Calculated properties

compound & symmetry & system & measured & method & calculated smallest direct gap [eV] \\
\hline
hexagonal diamond Si & - & - & Si (Fd-3m): smallest direct gap = 3.5 eV (single crystal, approximate) & PBE0@PBE & 2.256 \\
GaInO3 & R-3 & (0001) surface, 9.4 Å film & bulk GaInO3 (β-Ga2O3 type, C2/m): band gap = 3.3 eV (approximate) & PBE & 1.915 \\
In2TeSe & R3m & sheet, 2 layers & - & LDA & 0.754 \\
(10$\bar{1}$0)-oriented trigonal Al$_6$As$_5$P surface & P31m, no. 157 & thickness t = 18.1 Å & - & HSE06 & 2.331 \\
trigonal copper indium aluminum oxide (Cu$_2$InAlO$_4$) & P$\bar{3}$m1, no. 164 & (10$\bar{1}$0) face, thickness t = 10.6 Å & - & PBEsol & 0.896 \\
(110)-oriented rutile GeO$_2$ surface & - & thickness t = 12.5 Å & bulk GeO2 (rutile, P42/mnm): band gap = 4.68 eV & HSE06@PBE & 3.249 \\
sellaite (MgF$_2$) & - & (001) face, thickness t = 4.6 Å & bulk MgF2 (P42/mnm): band gap = 12.4 eV (reflectance) & rVV10 & 5.413 \\
Ge2SSe & Pmc21 & - & Ge2SSe (alloy, Pnma): smallest direct gap = 1.38 eV (polarised absorption and photoreflectance) & HSE06@PBE & 1.740 \\
(001)-oriented monoclinic ordered Ge$_{0.5}$Si$_{0.5}$O$_2$ surface & P2$_1$, no. 4 & thickness t = 7.0 Å & - & HSE06@PBE & 4.889 \\
orthorhombic ordered W$_{0.5}$Mo$_{0.5}$O$_3$ & Pmc2$_1$, no. 26 & two-dimensional (2D) nanosheet, 3 monolayers & - & rVV10 & 1.248 \\
wurtzite AlP & P63mc & (10-10) surface, 16.7 Å film & bulk AlP (F-43m): smallest direct gap = 3.6 eV (298 K) & HSE06 & 2.684 \\
Bi1 Ge1 Sb1 Te4 & R3m, No. 160 & - & Bi1 Ge1 Sb1 Te4 (trigonal, R-3m): band gap = 0.2 eV & HSEsol & 0.625 \\
monoclinic Sn$_3$S$_2$Se$_4$ & C2/m, no. 12 & two-dimensional (2D) nanosheet, 2 monolayers & - & r²SCAN+D3(BJ) & 1.164 \\
(001)-oriented orthorhombic Ge$_2$Si surface & Cmcm, no. 63 & d$_{slab}$ = 9.9 Å, hydrogen termination & - & HSE06@PBE & 1.063 \\
ferroelectric orthorhombic ZrO$_2$ & - & - & ZrO2 (monoclinic, P21/c): smallest direct gap = 5.3 eV (electron energy loss spectroscopy) & PBEsol & 3.853 \\
cubic potassium sodium selenide (KNaSe) & F$\bar{4}$3m, no. 216 & (110) face, thickness t = 12.9 Å & - & HSE06@PBE & 2.783 \\
monoclinic BiSbTe$_3$ & C2/m, no. 12 & two-dimensional (2D) nanosheet, layer number N = 1 & - & HSE06 & 1.372 \\
GeSiP2 & Cm & (010) surface, 3.5 Å film & - & LDA & 0.977 \\
γ-SnF2 & P41212 & (001) surface, 12.4 Å film & - & LDA & 3.965 \\
rhombohedral ordered In$_{0.75}$Ga$_{0.25}$N & R3m, no. 160 & - & - & HSE06 & 0.816 \\
tetragonal magnesium zinc oxide (Mg$_2$ZnO$_3$) & I4/mmm, no. 139 & (001) face, thickness t = 19.0 Å & - & PBE0@PBE & 5.534 \\
hexagonal ordered GaTe$_{0.5}$Se$_{0.5}$ & P6$_3$mc, no. 186 & - & GaTe0.5Se0.5 (alloy, monoclinic, C2/m): band gap = 1.8 eV (nanostructure, photoluminescence) & HSE06@PBE & 0.869 \\
(010)-oriented orthorhombic ordered Sc$_{0.5}$In$_{0.5}$N surface & Pmmn, no. 59 & thickness t = 4.6 Å & - & PBEsol & 1.814 \\
(110)-oriented c-BP surface & - & thickness t = 16.1 Å & BP (F-43m): smallest direct gap = 4.25 eV (film, photo- and electroreflectance) & vdW-DF-C09 & 1.445 \\